{"compound": "B4P3Bi", "space_group": "I-42m", "method": "GFN1-xTB (tight binding)", "elastic constant C44 [GPa]": 133.5, "Poisson's ratio (Hill average)": 0.186, "longitudinal speed of sound in a polycrystal [km/s]": 7.454, "transverse speed of sound in a polycrystal [km/s]": 4.628, "elastic Debye temperature [K]": 636.8}
{"compound": "Hf3Zr3CoSb2", "space_group": "P-62m", "method": "hybrid DFT (HSE06)", "bulk modulus [GPa]": 132}
{"compound": "Cr5B3", "space_group": "I4/mcm", "system": "+1.5% biaxial strain in the (001) plane", "method": "hybrid DFT (HSE06)", "volume [Å³/atom]": 9.0, "expt.": "unstrained Cr5B3 (I4/mcm): volume 9.18 Å³/atom (diffraction)"}
{"compound": "BaPbGa4O8", "space_group": "Pm", "method": "hybrid DFT (HSE06)", "theoretical smallest direct gap [eV]": 4.859}
{"compound": "ZrMo2O8", "space_group": "C2/m", "system": "+1.6% uniaxial strain along [001]", "method": "TASK", "hole mass (harmonic mean over directions) [m_e]": 2.518}
{"compound": "Ti2Mn2Co2GaAl", "space_group": "P-4m2", "method": "DFT (LDA)", "lowest optical phonon at the zone centre (negative if imaginary) [cm⁻¹]": 160.7}
{"compound": "KDyO2", "space_group": "R-3m", "method": "hybrid DFT (HSE06)", "largest spin moment on one atom [μB]": 4.878}
{"compound": "SrInAs", "space_group": "P-6m2", "method": "DFT (PBEsol)", "formation energy [eV/atom]": -0.58}
{"compound": "MnCu2Pt2Pd4", "space_group": "Imm2", "method": "DFT (r2SCAN)", "magnetic moment [μB/atom]": 0.52}
{"compound": "Sn3Pb3STe5", "space_group": "Cm", "method": "DFT (PBEsol)", "volume [Å³/atom]": 30.8}
{"compound": "iron carbide", "space_group": "R-3c", "system": "120° spin configuration", "method": "AM05", "magnetic moment [μB/atom]": 0.00, "expt.": "Fe3C (cementite, Pnma): saturation moment per atom 1.2 μB (291 K, average per Fe atom at 18 C)"}
{"compound": "Pb3CdSe2Te2", "space_group": "R-3m", "method": "DFT (r2SCAN)", "theoretical smallest direct gap [eV]": 1.071}
{"compound": "Mg2ZrPbO6", "space_group": "R3", "method": "WC", "remark": "doubtful", "hole mass (harmonic mean over directions) [m_e]": 2.141}
{"compound": "TaW2Se4Te2", "space_group": "P3m1", "method": "hybrid DFT (HSE06)", "density of states within about 0.2 eV of the Fermi level [states/eV per atom]": 0.460}
{"compound": "Cu2SiSe3", "space_group": "Cmc21", "method": "DFT (r2SCAN)", "hole mass (harmonic mean over directions) [m_e]": 0.668, "median energy of the optical transitions [eV]": 4.100}
{"compound": "zirconium triselenide", "space_group": "P21/m", "system": "(001) in-plane biaxial strain of +1%", "method": "rev-vdW-DF2", "onset of strong absorption (10 per μm) [eV]": 1.331, "reflectance at 589 nm [%]": 35.87, "refractive index at 589 nm": 3.672, "extinction coefficient at 589 nm": 1.037, "refractive index at 193 nm": 1.145, "extinction coefficient at 193 nm": 2.048}